First-principles data

Compound; Symmetry; System; Theory; Computed minimum direct energy gap [eV]; experiment
AgAl2CuSe4; I-4; -; LAK; 1.834; -
F6HgMgNa2; R3; -; AK13; 4.414; -
CaInP; P3m1; -; PBEsol; 1.117; -
ClCsF6; R-3m; [11-20] axis strained uniaxially by +1%; HSE06; 4.745; -
BiLaNa2S4; P2/m; -; PBEsol; 2.127; -
cadmium orthogermanate (Cd2GeO4); C2/m; in the Cd2HfO4 lattice; PBEsol; 0.421; -
Ag2Cl6GeSr; R3; -; r2SCAN+rVV10+SOC; 3.339; -
CNH6F; R3m; -; DD-r2SCANH; 11.76; -
Na2Mg2AsSb; P4mm; -; B1WC; 1.547; -
scheelite-type BaMoO4; I41/a; -; HSE06@PBE; 5.885; band gap 4.43 eV (Urbach fit of absorption edge)
lutetium(III) oxide (Lu2O3); Pnma; in the Y2O3 lattice; HSE06; 4.649; unstrained Lu2O3 (Ia-3): band gap 5.5 eV (optical edge)
AlGaO8P2; Cm; in the AlGaV2O8 lattice; r2SCAN; 2.704; -